Computed values

With vdW-DF2, we obtain for pyrope (Mg₃Al₂Si₃O₁₂) an isotropic shear modulus of 75.5 GPa, an E_iso of 194 GPa, an isotropic Poisson ratio ν of 0.282, an elastic modulus C11 of 254 GPa, an elastic modulus C12 of 94.7 GPa and an elastic modulus C13 of 94.7 GPa. Experiment gives it a shear modulus of 89.6 GPa (pyrope, 298 K, Voigt-Reuss-Hill average), a Poisson's ratio of 0.274 (295 K, Voigt-Reuss-Hill average of measured elastic constants), a C11 of 296 GPa (pyrope, single crystal, 298 K, adiabatic) and a C12 of 111 GPa (pyrope, single crystal, 298 K, adiabatic). With r2SCANh, we obtain for chalcopyrite AgGaSe₂ (I4̄2d) an isotropic shear modulus of 17.9 GPa, an E_iso of 48.8 GPa, an isotropic Poisson ratio ν of 0.360, an elastic modulus C11 of 77.8 GPa, an elastic modulus C12 of 50.1 GPa and an elastic modulus C13 of 50.4 GPa. Measurements on it find a C11 of 80.1 GPa (inelastic neutron scattering), a C12 of 51.6 GPa (inelastic neutron scattering) and a C13 of 52.6 GPa (inelastic neutron scattering). With vdW-DF3-opt2, we obtain for Hf2SnC MAX phase (P63/mmc) an isotropic shear modulus of 90.2 GPa, an E_iso of 225 GPa, an isotropic Poisson ratio ν of 0.245, an elastic modulus C11 of 252 GPa, an elastic modulus C12 of 69.3 GPa and an elastic modulus C13 of 106 GPa. Experimentally, it has a Young's modulus of 237 GPa. With LAK, we obtain for δ′-LiAl₃ an isotropic shear modulus of 54.9 GPa, an E_iso of 133 GPa, an isotropic Poisson ratio ν of 0.212, an elastic modulus C11 of 162 GPa, an elastic modulus C12 of 34.9 GPa and an elastic modulus C13 of 34.9 GPa. Calculations on gillespite (BaFeSi₄O₁₀) with revPBE yield an isotropic shear modulus of 25.9 GPa, an E_iso of 69.7 GPa, an isotropic Poisson ratio ν of 0.347, an elastic modulus C11 of 156 GPa, an elastic modulus C12 of 68.8 GPa and an elastic modulus C13 of 46.1 GPa. Calculations on RhSb₃ (Im3̄) with r2SCAN0 yield an isotropic shear modulus of 70.4 GPa, an E_iso of 174 GPa, an isotropic Poisson ratio ν of 0.235, an elastic modulus C11 of 223 GPa, an elastic modulus C12 of 53.0 GPa and an elastic modulus C13 of 53.0 GPa. With GGA-PBE, we obtain for hcp Er an isotropic shear modulus of 29.8 GPa, an E_iso of 73.1 GPa, an isotropic Poisson ratio ν of 0.226, an elastic modulus C11 of 84.6 GPa, an elastic modulus C12 of 25.9 GPa and an elastic modulus C13 of 22.5 GPa. In experiments on it, the shear modulus is 28.3 GPa (hexagonal), the Young's modulus is 73.1 GPa (polycrystal, 298 K), the Poisson's ratio is 0.237 (polycrystal, 295 K), the C11 is 84.1 GPa (295 K, measured values compiled by Hearmon), the C12 is 29.4 GPa (295 K, measured values compiled by Hearmon) and the C13 is 22.7 GPa (hcp, single crystal, 298 K). Calculations on Ba (Im-3m) with DFT-LDA yield an isotropic shear modulus of 6.54 GPa, an E_iso of 16.1 GPa, an isotropic Poisson ratio ν of 0.235, an elastic modulus C11 of 13.6 GPa, an elastic modulus C12 of 8.5 GPa and an elastic modulus C13 of 8.5 GPa. Experiment gives Ba (Im-3m) a shear modulus of 4.9 GPa (bcc), a Young's modulus of 12.8 GPa (A2, 298 K), a Poisson's ratio of 0.28 (bcc, polycrystal, derived from measured elastic moduli), a C11 of 12.6 GPa (single crystal) and a C12 of 8 GPa (single crystal). With BEEF-vdW, we obtain for spinel ZnCr2S4 (Fd-3m) an isotropic shear modulus of 41.1 GPa, an E_iso of 106 GPa, an isotropic Poisson ratio ν of 0.287, an elastic modulus C11 of 125 GPa, an elastic modulus C12 of 61.5 GPa and an elastic modulus C13 of 61.5 GPa. Calculations on body-centered tetragonal In with rVV10 yield an isotropic shear modulus of 2.52 GPa, an E_iso of 7.37 GPa and an isotropic Poisson ratio ν of 0.464. When In (I4/mmm) is measured, the shear modulus is 3.7 GPa, the Young's modulus is 11 GPa (face-centered tetragonal, 298 K) and the Poisson's ratio is 0.45 (cast). Calculations on CeRu₂Si₂ (I4/mmm) with AM05 yield an isotropic shear modulus of 79.3 GPa, an E_iso of 205 GPa, an isotropic Poisson ratio ν of 0.292, an elastic modulus C11 of 261 GPa, an elastic modulus C12 of 159 GPa and an elastic modulus C13 of 100 GPa. As measured, it has a C11 of 214.5 GPa (tetragonal ThCr2Si2-type, 300 K, elastic constants reported in earlier work), a C12 of 67 GPa (tetragonal ThCr2Si2-type, 300 K, elastic constants reported in earlier work) and a C13 of 80.6 GPa (tetragonal ThCr2Si2-type, 300 K, elastic constants reported in earlier work). Calculations on filled skutterudite PrRu₄P₁₂ with BEEF-vdW yield an isotropic shear modulus of 99.3 GPa, an E_iso of 246 GPa, an isotropic Poisson ratio ν of 0.238, an elastic modulus C11 of 284 GPa, an elastic modulus C12 of 92.4 GPa and an elastic modulus C13 of 92.4 GPa. With PBE+D3, we obtain for magnesite (MgCO₃) an isotropic shear modulus of 66.3 GPa, an E_iso of 165 GPa, an isotropic Poisson ratio ν of 0.246, an elastic modulus C11 of 248 GPa, an elastic modulus C12 of 70.0 GPa and an elastic modulus C13 of 55.7 GPa. As measured, it has a shear modulus of 69.9 GPa (Brillouin scattering), a Young's modulus of 169.7 GPa (magnesite), a Poisson's ratio of 0.247 (magnesite), a C11 of 260.3 GPa (Brillouin spectroscopy), a C12 of 75.6 GPa (ultrasonic) and a C13 of 58.8 GPa (magnesite). With vdW-DF3-opt2, we obtain for YbAgGe (P-62m) an isotropic shear modulus of 34.5 GPa, an E_iso of 90.0 GPa, an isotropic Poisson ratio ν of 0.306, an elastic modulus C11 of 112 GPa, an elastic modulus C12 of 50.2 GPa and an elastic modulus C13 of 66.3 GPa. Measurements on it find a C11 of 61.8 GPa (hexagonal, single crystal, 4.2 K, zero field, ultrasonic phase comparison). Calculations on CdSb (Pbca) with GGA-PBEsol yield an isotropic shear modulus of 19.6 GPa, an E_iso of 51.7 GPa, an isotropic Poisson ratio ν of 0.319, an elastic modulus C11 of 70.8 GPa, an elastic modulus C12 of 36.9 GPa and an elastic modulus C13 of 30.9 GPa. Calculations on rock salt LaTe with RPBE yield an isotropic shear modulus of 20.0 GPa, an E_iso of 53.1 GPa, an isotropic Poisson ratio ν of 0.324, an elastic modulus C11 of 124 GPa, an elastic modulus C12 of 13.2 GPa and an elastic modulus C13 of 13.2 GPa. Calculations on InVO4 (Cmcm) with HSE06+D3 yield an isotropic shear modulus of 47.2 GPa, an E_iso of 121 GPa, an isotropic Poisson ratio ν of 0.280, an elastic modulus C11 of 227 GPa, an elastic modulus C12 of 72.4 GPa and an elastic modulus C13 of 82.3 GPa. Calculations on AuGa2 (Fm-3m) with r2SCAN+rVV10 yield an isotropic shear modulus of 19.1 GPa, an E_iso of 53.8 GPa, an isotropic Poisson ratio ν of 0.406, an elastic modulus C11 of 114 GPa, an elastic modulus C12 of 87.2 GPa and an elastic modulus C13 of 87.2 GPa. With BEEF-vdW, we obtain for Li (Im3̄m) an isotropic shear modulus of 5.01 GPa, an E_iso of 13.6 GPa, an isotropic Poisson ratio ν of 0.360, an elastic modulus C11 of 17.6 GPa, an elastic modulus C12 of 15.5 GPa and an elastic modulus C13 of 15.5 GPa. Measurements on it find a shear modulus of 4.24 GPa (bcc, 298 K), a Young's modulus of 11.4 GPa (β (bcc, A2)), a Poisson's ratio of 0.359 (bcc), a C11 of 13.5 GPa (cubic, single crystal, 298 K, adiabatic) and a C12 of 11.2 GPa (298 K, EBSD-coupled nanoindentation). With B3LYP, we obtain for HoMnO₃ (P6₃cm) an isotropic shear modulus of 81.6 GPa, an E_iso of 210 GPa, an isotropic Poisson ratio ν of 0.288, an elastic modulus C11 of 233 GPa, an elastic modulus C12 of 106 GPa and an elastic modulus C13 of 126 GPa. Calculations on hexagonal La₂O₃ (P3̄m1) with BEEF-vdW yield an isotropic shear modulus of 36.7 GPa, an E_iso of 99.0 GPa, an isotropic Poisson ratio ν of 0.350, an elastic modulus C11 of 190 GPa, an elastic modulus C12 of 112 GPa and an elastic modulus C13 of 74.9 GPa. With r2SCAN+rVV10, we obtain for lacunar spinel GaV₄S₈ (F4̄3m) an isotropic shear modulus of 52.8 GPa, an E_iso of 132 GPa, an isotropic Poisson ratio ν of 0.246, an elastic modulus C11 of 144 GPa, an elastic modulus C12 of 57.3 GPa and an elastic modulus C13 of 57.3 GPa. With rVV10, we obtain for MgAl2O4 spinel (Fd-3m) an isotropic shear modulus of 97.7 GPa, an E_iso of 248 GPa, an isotropic Poisson ratio ν of 0.271, an elastic modulus C11 of 256 GPa, an elastic modulus C12 of 143 GPa and an elastic modulus C13 of 143 GPa. Measurements on it find a shear modulus of 108.5 GPa (cubic), a Young's modulus of 273 GPa (ceramic), a Poisson's ratio of 0.268 (cubic, polycrystal, 293 K, isotropic average from single-crystal data), a C11 of 282 GPa (spinel, 298 K) and a C12 of 153 GPa (cubic, single crystal). Calculations on CoSb₃ skutterudite with vdW-DF3-opt2 yield an isotropic shear modulus of 59.6 GPa, an E_iso of 146 GPa, an isotropic Poisson ratio ν of 0.226, an elastic modulus C11 of 190 GPa, an elastic modulus C12 of 38.2 GPa and an elastic modulus C13 of 38.2 GPa. In experiments on it, the shear modulus is 57 GPa (skutterudite, 298 K, 95% dense), the Young's modulus is 148 GPa (skutterudite, 298 K, 99% dense) and the Poisson's ratio is 0.23 (skutterudite, 298 K, 99% dense).